Calculated properties

formula, symmetry, system, theory, volume [Å³/atom], experiment
SnSi4Ge5, Cm, under uniaxial strain of -2% in the [001] direction, DFT (PBEsol), 22.2, -
Na6CS, P-6m2, -, DFT (PBEsol), 21.2, -
Ti2NbVS8, Pmmm, -, DFT (PBE), 19.5, -
VZr, Pm-3m, -1.2% uniaxial strain along [001], PBE+rVV10L, 18.8, -
In2Al3As5, R3m, -, DFT-LDA, 24.4, -
NaAgH2O2, Pma2, +2.4% isotropic strain within the (010) plane, DFT (PBEsol), 10.5, -
SiSn, P3m1, +1.5% isotropic strain within the (0001) plane, MACE-MPA-0 (machine-learned potential), 27.9, -
brookite TiO2, Pbca, +0.5% biaxial strain in the (001) plane, DFT (PBEsol), 10.7, unstrained TiO2 (Pbca): volume 10.72 Å³/atom (diffraction)